Simulation summary

crystal  symmetry  functional  atomic volume [Å³/atom]  expt.
CsGdHgSe3  Cmcm  PBE+D3  31  volume 31.44 Å³/atom (153 K, diffraction)
hexagonal Pd2Ge  P-62m  r²SCANh  15  -
Heusler Ni2HfGa  -  PBEsol  14  volume 13.81 Å³/atom (diffraction)
aluminum antimonide (AlSb)  F-43m  SCAN  29  volume 28.86 Å³/atom (diffraction)
potassium metaborate (KBO2)  R-3c  LAK  14  volume 14.37 Å³/atom (diffraction)
FeB-type YPt  -  r²SCAN0  22  -
pyrite-type PtSb2  Pa-3  r²SCAN0  22  volume 22.28 Å³/atom (diffraction)
Li2In2SiS6  Cc  BEEF-vdW  23  volume 21.87 Å³/atom (296 K, diffraction)
La2ZrS5  Pnma  revPBE  23  volume 21.71 Å³/atom (100 K, diffraction)
D88 Zr5Si3  -  PBE0  19  volume 18.71 Å³/atom (diffraction)
tetragonal thallium monoselenide  -  PET-OMat (a learned potential that was trained on PBE), at its own relaxed structure and not DFT's  30  volume 28.02 Å³/atom (diffraction)
tetraberyllium boride (Be4B)  P4/nmm  HSE06+D3  7  volume 8.00 Å³/atom (diffraction)